Mg2HfZn6 (space group P6/mmm)
functional: BEEF-vdW
formation energy per atom: -0.12 eV/atom

TiVNb6 (space group P4/mmm)
functional: PET-MAD-S 1.6 (machine-learned potential)
formation energy per atom: 0.02 eV/atom

TiPt<sub>5</sub> (space group Cmmm)
functional: r2SCAN meta-GGA
formation energy per atom: -0.67 eV/atom

WC-type HfS
functional: RPA@r²SCAN
formation energy per atom: -1.71 eV/atom

ordered HfS<sub>0.5</sub>Se<sub>1.5</sub> (space group P-1)
functional: r²SCAN+rVV10
formation energy per atom: -1.62 eV/atom

CrSi2 (space group I4/mmm)
functional: RPA@r²SCAN
formation energy per atom: -0.27 eV/atom
experiment: CrSi2 (C40, P6222): formation enthalpy = -100.4 kJ/mol (298 K)

Ta<sub>2</sub>VN<sub>3</sub> (space group P-62c)
functional: DFT-LDA
remark: doubtful: it includes the strain energy of another functional's geometry
formation energy per atom: -1.46 eV/atom

Ba<sub>2</sub>SeS<sub>2</sub> (space group Cmc2<sub>1</sub>)
functional: MS1
formation energy per atom: -1.75 eV/atom

ScAuSi (space group F-43m)
functional: MS2
formation energy per atom: -0.61 eV/atom

TaTi<sub>3</sub>CN<sub>3</sub> (space group P-6m2)
functional: DFT (PBEsol)
formation energy per atom: -1.34 eV/atom

BaAs (space group P-6m2)
functional: SCAN
remark: doubtful: it includes the strain energy of another functional's geometry
formation energy per atom: -1.22 eV/atom

RhPdZnAl (space group P4mm)
functional: SOGGA
formation energy per atom: -0.78 eV/atom

chalcopyrite CuAlTe<sub>2</sub>
functional: optB88-vdW
formation energy per atom: -0.32 eV/atom

HfTiSe<sub>3</sub>S (space group C2)
functional: rVV10
formation energy per atom: -1.26 eV/atom

Pb<sub>4</sub>CoCuAg<sub>2</sub>N<sub>2</sub> (space group I4/mmm)
functional: DFT (PBEsol)
formation energy per atom: 0.31 eV/atom

BiSCl (space group P3m1)
functional: PET-MAD-S 1.6+D3(BJ) (machine-learned potential)
formation energy per atom: -0.83 eV/atom
experiment: BiSCl (Pnma): formation enthalpy = -207.5 kJ/mol, or -0.7169 eV/atom (powder, 298 K, decomposition pressure measurements)

NbRh<sub>2</sub>Zn (space group P4/mmm)
functional: vdW-DF2
formation energy per atom: -0.43 eV/atom

MgPt<sub>2</sub>In (space group Pmm2)
functional: r2SCAN meta-GGA
formation energy per atom: -0.71 eV/atom

Rb<sub>2</sub>TlKH<sub>4</sub> (space group Cmmm)
functional: r²SCAN+D3(BJ)-ATM+SOC
formation energy per atom: -0.09 eV/atom

CsRbHgGeSe<sub>4</sub> (space group I222)
functional: r²SCAN+D3(BJ)-ATM
formation energy per atom: -0.84 eV/atom

Th<sub>4</sub>N<sub>4</sub>BrCl<sub>3</sub> (space group I4mm)
functional: PET-MAD-S 1.6 (machine-learned potential)
formation energy per atom: -2.43 eV/atom

ordered PbSe<sub>0.8</sub>Te<sub>0.2</sub> (space group R3m)
functional: r²SCAN+SOC
formation energy per atom: -0.43 eV/atom

InB<sub>3</sub>N<sub>3</sub>P (space group R3m)
functional: LAK
remark: doubtful: it includes the strain energy of another functional's geometry
formation energy per atom: -0.16 eV/atom

SnAs (space group C2/m)
functional: r²SCAN+rVV10
formation energy per atom: -0.08 eV/atom

chalcopyrite BeSiAs<sub>2</sub>
functional: DFT (PBEsol)
formation energy per atom: -0.20 eV/atom

LaAuZn<sub>2</sub>Ge (space group Imm2)
functional: HSE06 hybrid DFT
remark: doubtful: it includes the strain energy of another functional's geometry
formation energy per atom: -0.61 eV/atom

Ca3SbIBr2 (space group P4/mmm)
functional: HSE06 hybrid DFT
formation energy per atom: -1.80 eV/atom

Sc2CAs (space group P63/mmc)
functional: SevenNet-l3i5 (machine-learned potential)
formation energy per atom: -0.94 eV/atom

Mg<sub>3</sub>Cu<sub>2</sub>ZnSi<sub>2</sub> (space group P3m1)
functional: r²SCAN+rVV10
formation energy per atom: -0.01 eV/atom

GaAl<sub>6</sub>As<sub>7</sub> (space group R3m)
functional: HSE06 hybrid DFT
remark: doubtful: it includes the strain energy of another functional's geometry
formation energy per atom: -0.62 eV/atom

CaAg<sub>2</sub>SiS<sub>4</sub> (space group I-42m)
functional: DFT-LDA
remark: doubtful: it includes the strain energy of another functional's geometry
formation energy per atom: -0.88 eV/atom

KLiCdO<sub>2</sub> (space group P3m1)
functional: WC
remark: doubtful: it includes the strain energy of another functional's geometry
formation energy per atom: -1.34 eV/atom